Simulation summary

- TiSnSe4, sheet: revPBE computed band gap Eg 0.00 eV
- Ge3Si3N8 (space group R3): GGA-PBE computed band gap Eg 2.84 eV
- NbCu2 (space group P6422), at 4.5 GPa: GGA-PBE computed band gap Eg 0.00 eV
- Ni2OSI2 (space group Pmm2), in the Ni2OSBr2 lattice: rev-vdW-DF2 computed band gap Eg 0.00 eV
- Pt6GaPb (space group P4/mmm): r2SCAN+rVV10 computed band gap Eg 0.00 eV
- ZrCo2 (space group Fd-3m), +1.5% equibiaxial strain in (001), other strain components zero: r²SCAN computed band gap Eg 0.00 eV
- LiLaO2 (space group P4/mmm): PBE+D3(BJ) computed band gap Eg 0.97 eV
- GaAlAsSb (space group P3m1), -1.5% biaxial strain in the (0001) plane: GGA-PBE computed band gap Eg 0.00 eV
- orthorhombic Cu3AsS4, +1.5% equibiaxial strain in (001), other strain components zero: GGA-PBE computed band gap Eg 0.00 eV; vs experimental value: unstrained Cu3AsS4 (Pmn21): band gap 1.24 eV
- ordered Cd0.4Hg0.2Zn0.4S (space group Cm), -0.5% axial strain in the [010] direction: PW91 computed band gap Eg 1.02 eV
- CdGeSb2Te5 (space group P3m1): HSE06 (remark: doubtful: the step to a band edge, which was taken from another method's bands, may not hold here) computed band gap Eg 0.42 eV
- AgTlTe (space group Pnma), (001) in-plane biaxial strain of -0.8%: HSE06@PBE computed band gap Eg 1.09 eV
- CdZnSSe (space group Pmc21), +2.4% uniaxial strain along [010]: PBE0@PBE computed band gap Eg 2.67 eV; vs experimental value: Cd0.5Zn0.5S0.5Se0.5 (wurtzite, P63mc): band gap 2.45 eV (film, 300 K, optical transmission)
- HfZr2Al2N5 (space group R-3m), in the HfZr2V2N5 lattice: GGA-PBEsol computed band gap Eg 0.00 eV
- Na2ZnBr4 (space group Pnma), -1.5% biaxial strain in the (001) plane: HSE06@PBE computed band gap Eg 5.00 eV
- WSSe (space group P-6m2), (0001) in-plane biaxial strain of +4.5%: PBE0@PBE computed band gap Eg 1.16 eV; vs experimental value: WSSe (P3m1): optical gap 1.84 eV (film, 1 layer, photoluminescence band centre)
- ordered Si0.125Ge0.875 (space group P-43m), (111) in-plane biaxial strain of +1.6%: GFN1-xTB (tight binding) computed band gap Eg 0.00 eV
- Al2B2N3As (space group P-6m2): HSEsol computed band gap Eg 0.00 eV
- H2CdO2 (space group P-3m1), -1% uniaxial strain along [0001]: GW (G0W0@PBE) computed band gap Eg 3.25 eV; vs experimental value: H2CdO2 (P-3m1): band gap 4.45 eV (nanostructure, 40 nm, optical absorption)
- CdMnSeTe (space group Cm), -1.5% axial strain in the [100] direction: HSE06 computed band gap Eg 1.64 eV
- sinoite (Si2N2O): HSE06 computed band gap Eg 6.58 eV
- cubic AlSb, +4.5% equibiaxial strain in (111), other strain components zero: GGA-PBEsol computed band gap Eg 0.54 eV; vs experimental value: unstrained AlSb (F-43m): band gap 1.65 eV (indirect)
- tetragonal perovskite PbTiO3: GW (G0W0@LDA) computed band gap Eg 3.20 eV
- LaIrSi3 (space group I4mm), (001) in-plane biaxial strain of -2%: optB88-vdW computed band gap Eg 0.00 eV; vs experimental value: unstrained LaIrSi3 (I4mm): band gap 0 eV (a metal, no gap)
- ordered CsCl0.5Br0.5 (space group P4mm), (001) in-plane biaxial strain of -1.5%: PBE0@PBE computed band gap Eg 6.37 eV
- GeSi2 (space group Imm2), +1.6% equibiaxial strain in (001), other strain components zero: r²SCAN computed band gap Eg 0.63 eV
- Ti2N2FBr, two-dimensional (2D) nanosheet, biaxially strained in plane by +1%: HSE06 computed band gap Eg 1.59 eV
- Mn4Ni3Pd (space group Im-3m), at a pressure of 4 GPa: GGA-PBE computed band gap Eg 0.00 eV
- CaReH9 (space group P63/mmc): GGA-PBEsol computed band gap Eg 3.00 eV
- ordered Ge2.5Si0.5N4 (space group I-4): GGA-PBE computed band gap Eg 1.89 eV
- ordered Al0.25In0.5Ga0.25As (space group P-42m), +1.6% axial strain in the [001] direction: HSE06@PBE computed band gap Eg 0.90 eV
- IrCo5 (space group C2/m), +1.5% axial strain in the [100] direction: GGA-PBEsol computed band gap Eg 0.00 eV